Calculated properties

| Formula | Space group | Case | Functional | Result | experiment |
|---|---|---|---|---|---|
| tetragonal niobia (Nb2O5) | No. 92 | - | r²SCAN | shear modulus 53 GPa; Young's modulus 143 GPa | Nb2O5 (P2/m): shear modulus 58.5 GPa (polycrystal, 295 K, sonic resonance); Nb2O5 (phase not stated): Young's modulus 150 GPa (ceramic, 293 K, hot pressed, approximate) |
| orthorhombic KBa5SiAsO2 | No. 26 | - | HSE | computed least direct gap 0.58 eV; computed band gap with spin-orbit coupling 0.58 eV | - |
| hexagonal thorium(IV) carbide (ThC) | No. 194 | (10-13) facet | r²SCAN | surface energy 1.05 J/m² | - |
| rhombohedral BaPbScTaO6 | No. 160 | - | r²SCAN | energy of formation -3.05 eV per atom | - |